{"compound": "Mo3WS6Se2", "space_group": "Pm", "system": "-1% uniaxial strain along [010]", "method": "GW (G₀W₀@PBE)", "calculated bandgap energy [eV]": 1.27}
{"compound": "Ni2NBr", "space_group": "P3m1", "method": "DFT (LDA)", "calculated bandgap energy [eV]": 0.00}
{"compound": "V3NbSe8", "space_group": "C2/m", "method": "DFT-PBEsol", "calculated bandgap energy [eV]": 0.00}
{"compound": "V2BiYO8", "space_group": "I-4m2", "system": "+3% biaxial strain in the (110) plane", "measured": "unstrained Bi0.5Y0.5VO4 (alloy, I41/amd): band gap = 2.7 eV (diffuse reflectance onset)", "method": "DFT-PBE", "calculated bandgap energy [eV]": 2.65}
{"compound": "Ge2SSe", "space_group": "P21/m", "system": "-2.4% uniaxial strain along [100]", "measured": "unstrained Ge2SSe (alloy, Pnma): band gap = 1.28 eV (optical absorption)", "method": "GW (G₀W₀@PBE)", "calculated bandgap energy [eV]": 1.05}
{"compound": "Al2S2Se", "space_group": "P-3m1", "method": "r2SCAN+rVV10", "calculated bandgap energy [eV]": 0.83}
{"compound": "TaVO4", "space_group": "Cmc21", "method": "DFT (r2SCAN)", "calculated bandgap energy [eV]": 1.69}
{"compound": "AsI3", "space_group": "P63", "measured": "AsI3 (R-3): band gap = 2.31 eV (90 K, indirect, optical absorption)", "method": "HSE06@PBE", "calculated bandgap energy [eV]": 2.73}
{"compound": "InS", "space_group": "C2/m", "measured": "InS (Pnnm): band gap = 1.9 eV (single crystal, 300 K, optical measurements)", "method": "hybrid DFT (HSE06)", "calculated bandgap energy [eV]": 1.48}
{"compound": "BiTh2N2", "space_group": "I4/mmm", "system": "at 4 GPa", "method": "SCAN", "calculated bandgap energy [eV]": 0.00}
{"compound": "Ni6PtCoSi8", "space_group": "Pm", "method": "DFT (LDA)", "calculated bandgap energy [eV]": 0.00}
{"compound": "SnSi2O6", "space_group": "C2", "system": "+5.4% shear strain between [001] and [010]", "method": "PBE0@PBE", "calculated bandgap energy [eV]": 5.95}
{"compound": "MoN", "space_group": "P63/mmc", "system": "+4.5% shear strain between [11-20] and [1-100]", "measured": "unstrained MoN (phase not stated): band gap = 0 eV (a metal, no gap)", "method": "DFT (r2SCAN)", "calculated bandgap energy [eV]": 0.00}
{"compound": "ScBAl2N4", "space_group": "Pm", "method": "mBJ", "calculated bandgap energy [eV]": 3.16}
{"compound": "GeSi5", "space_group": "P3m1", "method": "DFT (LDA)", "calculated bandgap energy [eV]": 0.41}
{"compound": "Ba2YNbO6", "space_group": "Fm-3m", "system": "+0.75% biaxial strain in the (001) plane", "measured": "unstrained Ba2YNbO6 (Fm-3m): band gap = 3.8 eV (powder, diffuse reflectance)", "method": "DFT (r2SCAN)", "calculated bandgap energy [eV]": 3.47}